DFT results

When Ag3Ti2S6 (R-3) is calculated with r2SCAN+rVV10, the cell volume per atom is 20.4 Å3/atom.
When Ge3SeS2 (Pnma) is calculated with r2SCAN+rVV10, the cell volume per atom is 21.9 Å3/atom.
When copper(I) vanadate (I-42m) is calculated with r2SCAN+U, the cell volume per atom is 11.5 Å3/atom.
We ran r2SCAN+rVV10 on CaLaAsTe (F-43m) and found that its cell volume per atom is 30.8 Å3/atom.
We ran r2SCAN+rVV10 on L21 Fe2TaGa and found that its cell volume per atom is 12.5 Å3/atom.
When Sr2GeVO6 (I4/mmm) is calculated with r2SCANh, the cell volume per atom is 11.2 Å3/atom.
We ran HSE06 hybrid DFT on Ga23Ge2As12P11 (P3m1) and found that its cell volume per atom is 21.8 Å3/atom.
We ran r2SCAN+U on yavapaiite-type BaMo(PO4)2 and found that its cell volume per atom is 14.2 Å3/atom. Measurements on it find a volume of 14.06 Å³/atom (diffraction).
When LaTh2Ru3 (Pmmn) is calculated with r2SCAN meta-GGA, the cell volume per atom is 22.5 Å3/atom.
We ran HSE06 hybrid DFT on LiCu3Ge2O6 (C2/m) and found that its cell volume per atom is 10.4 Å3/atom.
When PdAuAl (P-62m) is calculated with r2SCAN+rVV10, the cell volume per atom is 15.2 Å3/atom.
We ran r2SCAN meta-GGA on CsNb4O10 (P2_1/c) and found that its cell volume per atom is 17.8 Å3/atom.
When U3Hf5C8 (C2/m) is calculated with DFT (PBEsol), the cell volume per atom is 13.2 Å3/atom.
We ran r2SCAN0 on Ca7Mg16BeF48 (Cm) and found that its cell volume per atom is 12.8 Å3/atom.
We ran r2SCAN+rVV10 on In7AsP6 (R3) and found that its cell volume per atom is 25.8 Å3/atom.
We ran HSEsol on MgZn2Te3 (Cc) and found that its cell volume per atom is 29.6 Å3/atom.
When ordered Hg0.25Cd0.75Se2 (R-3) is calculated with r2SCAN+rVV10, the cell volume per atom is 24.6 Å3/atom.
When CrRuP (P-62m) is calculated with DFT (PBEsol), the cell volume per atom is 12.7 Å3/atom.
When Ca8Au3Si12 (P2) is calculated with r2SCAN meta-GGA, the cell volume per atom is 21.6 Å3/atom.
When Nb14CrB30 (P6/mmm) is calculated with r2SCAN meta-GGA, the cell volume per atom is 9.2 Å3/atom.
When Sc13Ge16 (Cmcm) is calculated with r2SCAN meta-GGA, the cell volume per atom is 18.9 Å3/atom.
When CdSeS (Pca21) is calculated with r2SCAN meta-GGA, the cell volume per atom is 23.0 Å3/atom.
When Hg4P2Se3 (P2221) is calculated with r2SCAN meta-GGA, the cell volume per atom is 26.8 Å3/atom.
When CaYZnSbTe2 (R-3m) is calculated with r2SCAN meta-GGA, the cell volume per atom is 31.1 Å3/atom.